First-principles data

AlCo$_2$Ti in #123 by MACE-MPA-0 (machine-learned potential) -> shear modulus (Hill average) 82.98 GPa, Young's modulus (Hill average) 215.0 GPa, elastic constant C11 246.4 GPa, elastic constant C12 159.0 GPa, elastic constant C13 121.7 GPa, elastic constant C33 279.4 GPa
ScY$_3$O$_6$ in #148 by r2SCAN meta-GGA -> shear modulus (Hill average) 68.39 GPa, Young's modulus (Hill average) 179.1 GPa, elastic constant C11 266.6 GPa, elastic constant C12 96.48 GPa, elastic constant C13 119.8 GPa
H$_3$S$_2$ in #1 by rev-vdW-DF2 -> shear modulus (Hill average) 3.40 GPa, Young's modulus (Hill average) 8.88 GPa, Poisson's ratio (Hill average) 0.307
InPd$_6$Y$_2$ in #164 by HSE06 hybrid DFT -> shear modulus (Hill average) 20.74 GPa, Young's modulus (Hill average) 58.66 GPa, elastic constant C11 176.6 GPa, elastic constant C12 81.28 GPa, elastic constant C13 95.52 GPa, elastic constant C33 134.5 GPa
AlB2-type chromium diboride by SevenNet-0 (machine-learned potential) -> shear modulus (Hill average) 41.83 GPa, Young's modulus (Hill average) 119.8 GPa, elastic constant C11 431.4 GPa, elastic constant C12 338.9 GPa, elastic constant C13 206.1 GPa, elastic constant C33 349.1 GPa; vs lab value: shear modulus 175 GPa (single crystal, 300 K, rectangular parallelepiped resonance), Young's modulus 540 GPa, C11 583.7 GPa (single crystal, 300 K, rectangular parallelepiped resonance), C12 117.3 GPa (single crystal, 300 K, rectangular parallelepiped resonance), C13 119.7 GPa (single crystal, 300 K, rectangular parallelepiped resonance), C33 343.3 GPa (single crystal, 300 K, rectangular parallelepiped resonance)
Mg$_2$SrP$_2$O$_8$ in #147 by r2SCAN meta-GGA -> shear modulus (Hill average) 29.16 GPa, Young's modulus (Hill average) 78.27 GPa, elastic constant C11 128.9 GPa, elastic constant C12 62.80 GPa, elastic constant C13 61.54 GPa
InTlS in #12 by PET-MAD-S 1.6 (machine-learned potential) -> shear modulus (Hill average) 9.74 GPa, Young's modulus (Hill average) 25.96 GPa, Poisson's ratio (Hill average) 0.333, longitudinal speed of sound in a polycrystal 2.373 km/s, transverse speed of sound in a polycrystal 1.187 km/s, elastic Debye temperature 130.3 K
AlZnMg$_2$ in #194 by SevenNet-l3i5 (machine-learned potential) -> shear modulus (Hill average) 8.64 GPa, Young's modulus (Hill average) 24.29 GPa, elastic constant C11 65.75 GPa, elastic constant C12 56.01 GPa, elastic constant C13 27.39 GPa, elastic constant C33 49.79 GPa
Bi$_2$LaLi$_2$Na in #164 by DFT (PBEsol) -> shear modulus (Hill average) 29.50 GPa, Young's modulus (Hill average) 70.17 GPa, elastic constant C11 82.86 GPa, elastic constant C12 15.76 GPa, elastic constant C13 19.95 GPa
TiFeCo4 in F-43m by PET-OMat-S (machine-learned potential) -> shear modulus (Hill average) 67.84 GPa, Young's modulus (Hill average) 179.7 GPa, elastic constant C11 241.4 GPa, elastic constant C12 135.0 GPa, elastic constant C44 79.81 GPa, Poisson's ratio (Hill average) 0.324
Na$_2$CsSbSe$_4$ in #121 by DFT (PBEsol) -> shear modulus (Hill average) 7.37 GPa, Young's modulus (Hill average) 19.50 GPa, elastic constant C11 37.97 GPa, elastic constant C12 18.48 GPa, elastic constant C13 10.83 GPa
Ta5Ru in C2/m by MACE-MPA-0 (machine-learned potential) -> shear modulus (Hill average) 77.35 GPa, Young's modulus (Hill average) 210.6 GPa, Poisson's ratio (Hill average) 0.361, longitudinal speed of sound in a polycrystal 4.718 km/s, transverse speed of sound in a polycrystal 2.199 km/s, elastic Debye temperature 284.5 K